DFT results

BiSbSeTe₂, 2D sheet | PBE | avg. NN distance rNN 3.033 Å | distance between the outermost atomic planes 7.191 Å | lattice constant a 4.277 Å | ⟨d⟩ from the Bi site to its 6 NNs 3.083 Å
bcc iron in Im3̄m, #229 | LDA | magnetization M 1.95 μB/atom; vs experiment: saturation moment per atom = 2.22 μB (from saturation magnetisation)
orthorhombic ordered Hf₀.₇₅Zr₀.₂₅O₂ in Pmm2, #25, (001) biaxial strain, ε = -0.8% | PBE | lattice constant a 3.569 Å | lattice constant b 7.136 Å | c 5.260 Å | ρ 9.355 g/cm3 | avg. NN distance rNN 2.058 Å | d_min(Zr–first shell) 2.068 Å
monoclinic Hf₂Ti₃Mo₃N₈ in Pm, #6, 10 GPa | PBE | atomic volume 10.1 A^3/atom
tetragonal copper(II) selenide (CuSe) in P4₂/mmc, #131 | LDA | atomic volume 20.1 A^3/atom; vs experiment: CuSe (P63/mmc): volume = 19.31 Å³/atom (diffraction)
orthorhombic Pt₁₀Zn₃Sn₃ in Amm2, #38, +2.4% (100) biaxial strain, out-of-plane dimension fixed | PBEsol | strain energy per atom 22.20 meV per atom | ⟨σ∥⟩ (tension positive) 8.891 GPa
monoclinic Mn₄BiB₃O₁₀ in Cm, #8 | PBE+U | formation energy -2.34 eV atom⁻¹
monoclinic silver (Ag) in C2/m, #12, (001) biaxial strain, ε = +1.2% | CHGNet 0.3.0 (machine-learned potential) | strain energy per atom 0.914 meV per atom | ⟨σ∥⟩ (tension positive) 0.646 GPa
monoclinic Zn₂SiGeN₄ in Pc, #7, (001) biaxial strain, ε = +2% | MACE-MPA-0 (machine-learned potential) | atomic volume 11.5 A^3/atom
orthorhombic V₄CN₃ in Cmmm, #65 | SevenNet-0 (machine-learned potential) (remark: doubtful: it relaxed to a cell whose proportions differ from the given one's by over 8%) | atomic volume 9.0 A^3/atom
monoclinic CoNi₃SiGe₃ in Pm, #6 | r2SCAN | atomic volume 12.8 A^3/atom
tetragonal In₃NAs₂ in I4̄m2, #119 | PBE | atomic volume 24.4 A^3/atom
cubic calcium stannate | HSE06@PBE | calculated electronic band gap 3.06 eV; vs experiment: CaSnO3 (Pnma): optical gap = 4.44 eV (at an unstated temperature)
cubic InB₃N₄ in P4̄3m, #215 | PBEsol | atomic volume 8.0 A^3/atom
hexagonal Cu₂FeSe₃ in P6̄m2, #187 | PBE (remark: not the ground state) | formation energy -0.03 eV atom⁻¹
Rb2PdTe2 in Immm, +3% biaxial strain in the (001) plane | PET-OMat-S (machine-learned potential) | strain energy per atom 11.13 meV per atom | ⟨σ∥⟩ (tension positive) 1.561 GPa
tetragonal CdSnO₂ in P4/nmm, #129 | PBE | formation energy -0.97 eV atom⁻¹
hexagonal Pd₂CoNiGe₂ in P6̄m2, #187 | PBEsol | electronic DOS in a window of about ±0.2 eV centered on the Fermi energy 0.588 states/eV per atom
rhombohedral Sb₂OSeTe in R3m, #160 | PBE+D3 (remark: doubtful: it includes the strain energy of another functional's geometry) | formation energy -0.34 eV atom⁻¹
monoclinic NbW₃O₈ in Cm, #8 | PBEsol | mean first-shell distance ⟨R⟩ for the W site 2.014 Å
InGa3O6 in R-3, R-3 order with 50% unlike pairs | PBE | formation energy -1.70 eV atom⁻¹
orthorhombic NbTiSi₄ in F222, #22, 2.5 GPa | LDA | electronic DOS in a window of about ±0.2 eV centered on the Fermi energy 0.259 states/eV per atom
CuGaSSe in Ama2 | PBE | total energy with respect to the I212121-ordered phase 39.76 meV per atom
Ti4Al2CN in P-3m1, +2.25% biaxial strain in the (0001) plane | PBE | atomic volume 14.1 A^3/atom